First-principles data

We ran GGA-PBE on the (1 0 0) surface of CaMn₂Pb₂ (space group I4/mmm) (slab thickness = 4.5 Å) (remark: not the ground state) and found that its γ_surf is 0.61 J m⁻².
When nitrogen at the oxygen position in zirconium oxide (space group Ccce) (6.25% N doping, -3.6% biaxial strain in the (110) plane) is calculated with GGA-PBE, the cell length a is 4.939 Å, the cell length b is 5.226 Å, the lattice constant c is 5.090 Å, the average bond length at the dopant site (10 nearest neighbors) is 2.428 Å and the relative change in volume per atom is 0.561 %.
We ran GGA-PBE on gallium at the beryllium position in CsCl-type BeCo (1 out of 16) and found that its mean density of states in a window of roughly ±0.4 eV centred on EF is 0.889 states/eV per atom, its spin polarisation of the electronic states near the Fermi level is -37.89 % and its maximum site-projected spin moment is 0.457 Bohr magnetons.
When the (0 1 0) surface of TiVO₄ (space group Pc) (slab thickness = 13.7 Å) is calculated with GGA-PBEsol, the γ_surf is 0.69 J m⁻².
When an ultrathin sheet of GeBiSbTe₄ (space group Cm) (1L nanosheet) is calculated with rev-vdW-DF2 (remark: doubtful), the electron affinity is 5.05 eV.
We ran GGA-PBE on a neutral niobium-site vacancy in ilmenite-type sodium niobium oxide (40-site supercell, all Δμ = 0 relative to the elemental phases) (remark: doubtful: it includes the strain energy of another functional's geometry) and found that its defect formation energy is 16.92 eV.
When a (001)-cut slab of PtNi₂ (approximately 12 Å thick, {110} in cubic notation) is calculated with GGA-PBEsol, the magnetic moment is 0.58 μ_B/atom.
We ran DFT-LDA on a neutral oxygen-site vacancy in MgZnO₂ (space group R-3m) (28-site supercell, all Δμ = 0 relative to the elemental phases) (remark: doubtful: it includes the strain energy of another functional's geometry) and found that its defect formation energy is 5.71 eV.
We ran PET-OMat-S (machine-learned potential) on the (11-20) surface of CaBe2CS (space group P3m1) (3.4 Å film) and found that its γ_surf is 0.55 J m⁻².
We ran rev-vdW-DF2 on Hf₂TaGe₄Si₂ (space group C222) and found that its V/N is 16.9 A^3/atom.
We ran optB88-vdW on MgAl (space group R-3m) and found that its mean density of states in a window of roughly ±0.4 eV centred on EF is 0.427 states/eV per atom.
We ran HSE03 on Sn substituting for Al (site 1 of 2) in ScInAl2O6 (space group R3) (1 in 8) (remark: doubtful) and found that its net magnetic moment of the simulation cell (spin only) is 0.000 Bohr magnetons and its maximum site-projected spin moment is 0.000 Bohr magnetons.
When bulk InTe (I4/mcm) is measured, the band gap is 0.22 eV (polycrystal, optical absorption). When the (0 1 0) surface of indium(II) telluride (space group C2/m) (slab thickness = 6.7 Å) is calculated with HSE (remark: doubtful: the step to a band edge, which was taken from another method's bands, may not hold here), the calculated minimum vertical band gap is 0.785 eV.
We ran GGA-PBE on a neutral molybdenum antisite on the tellurium site (next to 3 Mo) in TaMoTe₄ (space group P-6m2) (24-site supercell, all Δμ = 0 relative to the elemental phases) (remark: doubtful: it includes the strain energy of another functional's geometry) and found that its defect formation energy is 3.85 eV.
Experimentally, CoC2N2S2 (C2/m) has a band gap of 3.2 eV (powder, diffuse reflectance). When CoC₂N₂S₂ (space group C2/m) is calculated with HSE (remark: doubtful), the calculated max. energy gap near EF is 1.358 eV.
We ran HSE06@PBE on a (110)-cut slab of aluminium antimonide (thickness ≈ 9 Å) and found that its calculated minimum vertical band gap is 1.801 eV.
When IrCu (space group P4/mmm) is calculated with GGA-PBEsol, the mean density of states in a window of roughly ±0.4 eV centred on EF is 1.337 states/eV per atom.
When the (0001) surface of AuInSn (space group R-3m) (slab thickness = 7.6 Å) is calculated with PBE+D3(BJ) (remark: doubtful: it includes the strain energy of another functional's geometry), the γ_surf is 0.73 J m⁻².
We ran GGA-PBE on CdSnSi₂O₇ (space group C2) and found that its V/N is 12.4 A^3/atom.
We ran GGA-PBEsol on Ca₆Ge₂SO (space group C2/m) and found that its mass per unit volume is 3.034 g/cc, its average nearest-neighbor distance is 2.523 Å, its cell length a is 11.96 Å, its cell length b is 6.883 Å, its lattice constant c is 6.985 Å and its angle between the a and c axes of the conventional cell is 124.3 degrees.
When the (1 1 0) surface of GaAlAs₂ (space group Pmn2₁) (slab thickness = 7.2 Å) is calculated with GGA-PBEsol, the γ_surf is 1.10 J m⁻².
When a neutral Ga vacancy (site 1 of 2) in Ga3AlSb4 (space group Pmm2) (32-atom cell, from the pure elements) is calculated with PET-OMat-S+D3(BJ) (machine-learned potential), the defect formation energy is 1.90 eV.
When AlGaN₂ (space group Cm) is calculated with PET-OMAD-S (machine-learned potential), the elastic Debye temperature θD is 708.2 K.
Measurements on TiSi (Pnma) find a formation enthalpy of -39.2 kcal/mol (298 K). When titanium monosilicide (space group Cmmm) is calculated with DFT-LDA, the ΔEf is -0.63 eV atom⁻¹.
When the (111) surface of vacancy-ordered double perovskite Rb2SnCl6 (space group Fm-3m) (5.8 Å film) is calculated with GGA-PBEsol, the valence band maximum below the vacuum level is 6.92 eV.
We ran rSCAN on a neutral boron vacancy (7-fold site) in α-rhombohedral elemental boron (48-site supercell, all Δμ = 0 relative to the elemental phases) (remark: doubtful: it includes the strain energy of another functional's geometry) and found that its defect formation energy is 3.23 eV.
When the (1 1 0) surface of In₆Al (space group C2/m) (slab thickness = 9.6 Å) is calculated with PET-MAD-S 1.6 (machine-learned potential), the γ_surf is 0.37 J m⁻².
We ran GGA-PBE on a neutral selenium-site vacancy (3-fold site) in Nb₂Se₃ (space group P-1) (supercell of 30 atoms) and found that its mean radial shift ⟨Δr⟩ of the defect's first neighbours (negative if inward) is 0.028 Å and its maximum atomic displacement in the host lattice is 0.084 Å.
We ran r²SCAN on Mn substituting for Cu (next to 4 Cu and 8 Ni) in Cu3Ni5 (space group I4/mmm) (16.7% Mn) (remark: doubtful) and found that its mean density of states in a window of roughly ±0.4 eV centred on EF is 0.913 states/eV per atom and its spin polarisation of the electronic states near the Fermi level is -58.75 %.
When indium at the magnesium position in Mg₃ZnO₄ (space group Pm-3m) (1 out of 12) is calculated with r²SCAN (remark: doubtful), the net magnetic moment of the simulation cell (spin only) is 0.364 Bohr magnetons and the maximum site-projected spin moment is 0.032 Bohr magnetons.
When an ultrathin sheet of InSb₃Se₂Te₄ (space group Pm) (1L nanosheet) is calculated with HSE, the calculated energy gap is 0.68 eV.
In experiments on CdS (wurtzite, P63mc), the work function is 4.4 eV (n-type). We ran GGA-PBEsol on the (1 1 0) surface of rock-salt cadmium(II) sulfide (space group Fm-3m) (slab thickness = 17.2 Å) and found that its electron work function is 5.11 eV.